First-principles data

crystal, space group, method, result, measured
Nb5Ru4Si4, #87, DFT (r2SCAN), mean interband ε2 from 800 to 2500 nm 43, -
GaRuTa6, #200, DFT (r2SCAN), formation energy -0.24 eV/atom, -
C2H12F6N6Zr, #2, r2SCAN+SOC, valence spin splitting 0.00 meV; valence spin splitting coefficient α 0.00 eV Å; conduction spin splitting 0.00 meV; conduction spin splitting coefficient α 0.00 eV Å, -
B4ReU, #65, DFT (r2SCAN), resistivity times mean free path along worst axis 38.5 ×10⁻¹⁶ Ω m², -
PtCuAu6, P4/mmm, DFT (r2SCAN), states at the Fermi level per eV per atom of its element (Pt 5d) 0.27; states at the Fermi level per eV per atom of its element (Cu 3d) 0.064; states at the Fermi level per eV per atom of its element (Au 5d) 0.12, -
AgAuHf4N2, #38, DFT (r2SCAN), "electrons per atom (filled shells, N 2p) 4.1; band centre from the Fermi level (filled shells, N 2p) -5.68 eV", -
HfZr12Zn3, P4/mmm, DFT (r2SCAN), states at Fermi level with spin-orbit coupling 0.89 per eV per atom; cohesive energy with spin-orbit coupling 4.92 eV/atom, -
AgNi2Sc8, #12, DFT (r2SCAN), magnetic moment 0.00 μB/atom, -
Cs3Mg2Cl7, I4/mmm, r2SCAN+rVV10, electron mass (in the ab plane) 0.41 m_e; electron mass (along c) 0.61 m_e, -
Pd2Pt5Zr, #69, DFT (r2SCAN), absorption of a small sphere in water (400 to 700 nm) 12 μm²/μm³; absorption of a small sphere in water (700 to 1350 nm) 2.9 μm²/μm³, -
C5HBrClN3S, #14, hybrid DFT (HSE06), computed least direct gap 2.83 eV; computed band gap with spin-orbit coupling 2.83 eV, -
BaCuLuSeTe2, #63, r2SCAN+rVV10, "electrons per atom (filled shells, Ba 5p) 6.0; band centre from the valence band top (filled shells, Ba 5p) -13.54 eV; electrons per atom (filled shells, Lu 5d) 2.0; electrons per atom (filled shells, Lu 4f) 14; band centre from the valence band top (filled shells, Lu 4f) -5.30 eV; electrons per atom (filled shells, Cu 3d) 9.8", -
BaGa3, #194, DFT (r2SCAN), width of hyperbolic range 0.00 eV; mean interband ε2 from 800 to 2500 nm 32, -
Br6CsMnTm, #149, r2SCAN+U+rVV10, formation energy -1.82 eV/atom, -
C6H8N2O6, #2, r2SCAN+rVV10, volume 9.0 Å³/atom, "volume = 8.84 Å³/atom (120 K, diffraction)"
Ta2V4Si3C3, C2/c, DFT (r2SCAN), states at the Fermi level per eV per atom of its element (Ta 5d) 0.46; states at the Fermi level per eV per atom of its element (V 3d) 1.10; states at the Fermi level per eV per atom of its element (Si 3p) 0.19; states at the Fermi level per eV per atom of its element (C 2p) 0.075, -
Ce2O7U2, #227, r2SCAN+U, "sizes of spin moments (with spin-orbit coupling, Ce) 0.93 μB; sizes of spin moments (with spin-orbit coupling, U) 1.53 μB; net spin moment (with spin-orbit coupling) 5.78 μB per formula unit", -
Ba2GaPd4Zn3, #115, DFT (r2SCAN), colour CIELAB (L*) 83; colour CIELAB (a*) -3; colour CIELAB (b*) 11; colour CIELAB (C*) 11, -
AuLi2Mg6, #164, DFT (r2SCAN), nearest neighbours (Mg–Au) 2.76 Å; nearest neighbours (Li–Mg) 2.79 Å; nearest neighbours (Mg–Mg) 2.91 Å, -
La2CoSi2, C2/m, DFT (r2SCAN), formation energy -0.63 eV/atom, -
NaUO2Cl2, Amm2, r2SCAN+U, energy above hull 32 meV/atom; density 4.24 g/cm³, -
In5MgRh, #123, DFT (r2SCAN), bulk modulus 64 GPa, -
Ni6RuV2, #12, DFT (r2SCAN), magnetisation 0.20 T; spin polarisation at Fermi level -35 %, -
Ag3PuI2Cl6, C2/m, r2SCAN+U, computed band gap with spin-orbit coupling 0.00 eV, -